| Crystal | Symmetry | Case | expt. | Theory | Theoretical bandgap [eV] |
|---|---|---|---|---|---|
| AsGa3InP3 | P3m1 | - | - | HSE06 | 1.46 |
| Al2As8Ga3In3 | R3m | - | - | HISS+SOC | 1.00 |
| F5N2P | P1 | - | - | HSE06+D3(BJ) | 10.36 |
| Rb2CdF4 | I4/mmm | - | - | MGGAC | 5.12 |
| Hf2N3Y | P-3m1 | [0001] axis strained uniaxially by -1% | - | HSE06 | 0.00 |
| SnSi3 | R3m | -1.6% biaxial strain in the (0001) plane | - | PBEsol | 0.00 |
| BiBr4Cl2InRb2 | P1 | - | - | CAM-B3LYP | 5.18 |
| ordered In0.75Ga0.25As | P-4m2 | (110) in-plane biaxial strain of -0.75% | unstrained In0.75Ga0.25As (alloy, F-43m): band gap = 0.57 eV (13 K, photoluminescence) | HSE06 | 0.57 |